DFT results

Sc$_{2}$C in P-3m1, No. 164, Sc-site Cd ($\mathrm{Cd_{Sc}}$), 1-in-18 replacement by PET-MAD-S 1.6 (machine-learned potential) -> substitutional energy 1.28 eV
Ta$_{2}$MoGa in P4/mmm, No. 123 by PBEsol -> elastic-constant Debye temperature T$_{D}$ 338.4 K
chalcopyrite AgInTe$_{2}$ by HISS -> calculated largest eigenvalue gap in the neighborhood of the Fermi level 1.261 eV, calculated energy gap between occupied and unoccupied states 1.261 eV; vs measured: band gap = 0.99 eV (300 K, indirect, absorption)
LaYBiTe in R3m, No. 160, Te-site Se ($\mathrm{Se_{Te}}$), 1-in-7 replacement by r2SCAN -> length of lattice vector a 4.518 Å, lattice constant c 22.09 Å, average bond length at the dopant site (6 nearest neighbors) 3.084 Å, relative change in volume per atom -1.275 %
(001)-oriented C54 RuAl$_{2}$ surface, film 11.0 angstroms in thickness by LDA -> calculated VBM–CBM gap 0.00 eV; vs measured: bulk RuAl2 (Fddd): band gap = 0.3 eV (polycrystal, 95% dense, Arrhenius fit of resistivity above 500 K)
(0001)-oriented InSnI$_{3}$ surface in R-3, No. 148, film 7.8 angstroms in thickness by LDA -> ionisation energy 5.20 eV
(001)-oriented Ba$_{4}$PdAu surface in C2/c, No. 15, film 12.7 angstroms in thickness by r2SCAN -> density of states within about 0.2 eV of the Fermi energy 0.852 states/eV per atom
Cd$_{6}$SSe$_{3}$Te$_{2}$ in Pm, No. 6, Te-site Bi ($\mathrm{Bi_{Te}}$) (site 1 of 2), 1-in-8 replacement by MACE-MPA-0 (machine-learned potential) -> substitutional energy 1.53 eV
Mg3Zn5S7Se in P3m1 by HSE06 -> calculated largest eigenvalue gap in the neighborhood of the Fermi level 2.925 eV, calculated energy gap between occupied and unoccupied states 2.925 eV
V$_{3}$PtRh$_{4}$ in Amm2, No. 38 by r2SCAN -> density ρ 11.56 g/cm3, average nearest-neighbor distance 2.641 Å, length of lattice vector a 4.321 Å, cell length b 5.441 Å, lattice constant c 9.282 Å, Rh–neighbour distance averaged over the 12 closest atoms 2.686 Å
BaGeAs$_{2}$O$_{8}$ in C2/m, No. 12, neutral As vacancy ($\mathrm{V_{As}}$), 36-atom supercell by AM05 -> total spin magnetic moment of the cell 1 Bohr magnetons, largest single-site spin moment (m$_{max}$) 0.443 Bohr magnetons
(110)-oriented Hf$_{3}$Zr$_{2}$CN$_{4}$ surface in I4/mmm, No. 139, film 9.1 angstroms in thickness by HSE12s (remark: doubtful: it includes the strain energy of another functional's geometry) -> specific surface energy 1.64 J/m^2
wurtz-stannite Cu$_{2}$ZnSiS$_{4}$, Si-site Cr ($\mathrm{Cr_{Si}}$), 1-in-4 replacement by HSE06 -> calculated largest eigenvalue gap in the neighborhood of the Fermi level 1.157 eV, calculated energy gap between occupied and unoccupied states 1.131 eV, total spin magnetic moment of the cell 2 Bohr magnetons, largest single-site spin moment (m$_{max}$) 2.338 Bohr magnetons; vs measured: undoped Cu2ZnSiS4 (orthorhombic, wurtzite-derived, Pmn21): band gap = 3.04 eV
wolframite-type InVO$_{4}$ in P2/c, No. 13, In-site Ca ($\mathrm{Ca_{In}}$), 1-in-4 replacement by r2SCAN -> substitutional energy -1.45 eV
In$_{3}$GaAl$_{8}$As$_{12}$ in Cm, No. 8 by HSE06 -> calculated VBM–CBM gap 1.99 eV
(10-10)-oriented CuAuO$_{2}$ surface in P6$_{3}$/mmc, No. 194, film 7.7 angstroms in thickness by HSE06 (remark: doubtful) -> workfunction 6.24 eV
Pd$_{2}$In$_{3}$ in P-3m1, No. 164, Pd-site Fe ($\mathrm{Fe_{Pd}}$), 1-in-12 replacement by r2SCAN -> spin polarization around the Fermi energy -7.31 %, total spin magnetic moment of the cell 2.389 Bohr magnetons, largest single-site spin moment (m$_{max}$) 2.584 Bohr magnetons
Re2SeTe3 in P-1, sheet, 2 layers by r2SCAN+rVV10 -> CBM depth below vacuum 4.00 eV
Zr2TiRuN4 in P21/m by r2SCAN+rVV10 -> density of states within about 0.4 eV of the Fermi energy 0.251 states/eV per atom
LaAg$_{2}$Zn in R-3m, No. 166 by PET-OMat-S (machine-learned potential) -> stiffness matrix element C44 16.64 GPa, Poisson's ratio from the Hill-averaged bulk and shear moduli 0.370, polycrystalline longitudinal elastic wave velocity v$_{l}$ 3.293 km/s, transverse elastic wave velocity in the polycrystal 1.495 km/s, elastic-constant Debye temperature T$_{D}$ 176.3 K
(100)-oriented LaRuFeSi$_{2}$ surface in I-4m2, No. 119, film 6.2 angstroms in thickness by PBEsol -> workfunction 3.96 eV
WCo$_{3}$Al$_{2}$ in P4/mmm, No. 123 by EAM (force field) (remark: doubtful: it relaxed to a cell whose proportions differ from the given one's by over 8%) -> stiffness matrix element C44 77.28 GPa, Poisson's ratio from the Hill-averaged bulk and shear moduli 0.354, polycrystalline longitudinal elastic wave velocity v$_{l}$ 4.596 km/s, transverse elastic wave velocity in the polycrystal 2.183 km/s, elastic-constant Debye temperature T$_{D}$ 303.8 K
ScTiIrNi in F-43m, No. 216 by HSE06 -> density of states within about 0.2 eV of the Fermi energy 0.547 states/eV per atom, ⟨v$_{F}$⟩ 4.684 10⁵ m/s
Ta$_{4}$Al$_{2}$CN in P-3m1, No. 164 by r2SCAN-L -> density of states within about 0.4 eV of the Fermi energy 0.306 states/eV per atom